Calculated properties

With HSE06 hybrid DFT, we obtain for InPt2Zr in No. 221 a density of states within about 0.4 eV of the Fermi level of 0.326 states/eV per atom.
With r2SCAN meta-GGA, we obtain for Ni9ScMg2 in No. 166 a net magnetic moment of 0.23 μB per atom.
Calculations on Co4NiAl3 in P4mm with r2SCAN meta-GGA yield a density of states within about 0.2 eV of the Fermi level of 0.484 states/eV per atom, a spin polarisation near the Fermi level of -30.91 % and a largest spin moment on one atom of 2.142 μB.
With r2SCAN meta-GGA, we obtain for kesterite ZnCu2SiS4 (at the lattice parameters of Cu2ZnGeS4) an elastic Debye temperature of 392.6 K.
Calculations on CrLiTe2 in No. 166 with PET-OMat-S (machine-learned potential) yield a volume of 29.0 Å³ per atom.
With SevenNet-l3i5 (machine-learned potential), we obtain for Sc2ZnO in No. 166 (at the lattice parameters of MgSc2O) a bulk modulus of 119 GPa.
Calculations on AlGa2As3 in No. 119 (under biaxial strain of +2.4% in the (001) plane, other dimensions fixed) with PET-OMat-S (machine-learned potential) yield an energy relative to the unstrained cell of 11.73 meV/atom and a mean in-plane stress, positive in tension of 3.099 GPa.
With DFT (PBEsol), we obtain for ZnHgS2 in No. 186 (at the lattice parameters of HgZnSe2) a bulk modulus of 32 GPa.
Calculations on Ti2ScN in R-3m (on the lattice of Ti2GaN) with r2SCAN meta-GGA yield an elastic Debye temperature of 534.4 K.
Calculations on Ta5Se4 in I4/m with PET-OMAD-S (machine-learned potential) yield an elastic constant C44 of 84.07 GPa, a Poisson's ratio (Hill average) of 0.281, a longitudinal speed of sound in a polycrystal of 4.377 km/s, a transverse speed of sound in a polycrystal of 2.414 km/s and an elastic Debye temperature of 305.5 K.
Calculations on GeSb4S7 in No. 164 (-0.75% biaxial strain parallel to (0001)) with GLLB-SC yield a calculated band gap of 0.89 eV.
With PBE0, we obtain for ScBiAg2Se4 in No. 38 a calculated band gap of 2.14 eV.
Calculations on Ni4ZrS4 in No. 121 with r2SCAN meta-GGA yield a density of 5.045 g/cm³, a mean distance to the nearest neighbour of 2.219 Å, a lattice constant a of 5.358 Å, a lattice constant c of 10.42 Å and a mean distance from the Zr site to its 4 nearest neighbours of 2.412 Å.
With HSE06 hybrid DFT, we obtain for Na2RbP in No. 59 a volume of 29.9 Å³ per atom.
Calculations on CoFeTiGe in No. 216 (at the lattice parameters of CrFeCoGe) with PBEsol+DMFT yield a largest lasting moment of a d shell in the paramagnet of 0.550 μB, a largest instantaneous moment of a d shell of 1.704 μB and a mass enhancement of the quasiparticles of 1.794.
Calculations on Mg2RuCu in P4/mmm (+3% biaxial strain in the (110) plane) with PBEsol+DMFT yield a largest lasting moment of a d shell in the paramagnet of 0.199 μB, a largest instantaneous moment of a d shell of 1.315 μB and a mass enhancement of the quasiparticles of 1.268.
Experiment gives V3Ge (Pm-3n) a volume of 13.61 Å³/atom (diffraction). Calculations on A15 V3Ge with HISS yield a volume of 13.0 Å³ per atom.
Calculations on Mn6Cd4TeS3Se6 in No. 6 with HSE06 hybrid DFT yield a calculated band gap of 1.19 eV.
Calculations on YHCl2 in No. 194 (+0.5% uniaxial deformation along [1-100]) with PET-MAD-S 1.6+D3(BJ) (machine-learned potential) yield an energy relative to the unstrained cell of 0.186 meV/atom and a uniaxial stress, positive in tension of 0.589 GPa.
Calculations on RuAgF6 in R-3 (-1.2% uniaxial strain along [0001]) with r2SCAN meta-GGA (remark: doubtful) yield a mean electron effective mass of 1.91 electron masses.
With HSE06+BSE, we obtain for ZnTl2F4 in No. 139 a median energy of the optical transitions of 6.575 eV.
Calculations on GeH4 in No. 15 with RS-DDH yield a calculated band gap of 2.93 eV.
Calculations on Sc3S4 in No. 12 (-2.25% biaxial strain parallel to (010)) with DFT (PBEsol) yield a volume of 18.7 Å³ per atom.
Calculations on Zn4Cd2STe2Se3 in No. 8 (-1% biaxial strain parallel to (001)) with Stillinger-Weber (force field) yield an energy relative to the unstrained cell of 2.163 meV/atom and a mean in-plane stress, positive in tension of -1.359 GPa.
Calculations on InAuSSe in No. 99 with DFT (PBEsol) yield a density of states within about 0.2 eV of the Fermi level of 0.227 states/eV per atom.
Calculations on CaGeS2 in No. 227 with r2SCAN meta-GGA yield a mean electron effective mass of 0.36 electron masses.
Calculations on Pb2PdLa in No. 63 with HSE06 hybrid DFT yield a calculated band gap of 0.00 eV.
With DFT-LDA, we obtain for HgRb2Cs2Sb2 in No. 166 a lowest optical phonon at the zone centre (negative if imaginary) of 20.92 cm⁻¹.
With DFT-LDA, we obtain for Cd2Hg2S3Se in Pm (-1.5% biaxial strain in the (010) plane) an energy relative to the unstrained cell of 2.554 meV/atom and a mean in-plane stress, positive in tension of -1.059 GPa.
Calculations on Pb2SnSSe2 in P-3m1 with mBEEF (remark: doubtful) yield a mean electron effective mass of 0.14 electron masses.
Calculations on Ruddlesden-Popper MoSr2O4 with DFT (PBEsol) yield a volume of 13.8 Å³ per atom.
With SevenNet-0 (machine-learned potential), we obtain for VCoTi2Si2 in No. 160 a formation energy of -0.62 eV per atom.